PET-OMat-S (machine-learned potential) predicts that Rh4MnTa3 [I4/mmm, tetragonal] has a volume of 15.3 Å³/atom.
PET-MAD-S 1.6 (machine-learned potential) predicts that W3NbPt4 [I4/mmm, tetragonal] has a volume of 15.5 Å³/atom.
DFT (r2SCAN) predicts that MnCuGa [P63/mmc] (+0.8% biaxial strain in the (11-20) plane) has a volume of 13.7 Å³/atom.
DFT (LDA) predicts that MoBr6 [R-3, rhombohedral] (at 2 GPa) has a volume of 24.4 Å³/atom.
hybrid DFT (HSE06) predicts that SnZr4C2As [P-6m2, hexagonal] has a volume of 17.1 Å³/atom.
HISS gives Cu2AgIr [P4/mmm, tetragonal] (at 5 GPa) a volume of 13.4 Å³/atom.
hybrid DFT (HSE06) predicts that Nb3Rh [Pm-3n] (+1% uniaxial strain along [110]) has a volume of 16.9 Å³/atom. Measurements on unstrained Nb3Rh (Pm-3n) find a volume of 16.73 Å³/atom (diffraction).
MS-B86bl gives SnInAg [P42/mmc, tetragonal] a volume of 24.6 Å³/atom.
DFT (r2SCAN) predicts that Al3CuNi2 [P2/m, monoclinic] has a volume of 12.1 Å³/atom.
PET-OMat-S (machine-learned potential) gives AgNiTi2 [P4mm, tetragonal] a volume of 15.4 Å³/atom.
Stillinger-Weber (force field) gives Zn5S2Se2Te [Imm2] a volume of 23.0 Å³/atom.
DFT (LDA) gives BaCdBO3F [P-6] a volume of 14.1 Å³/atom.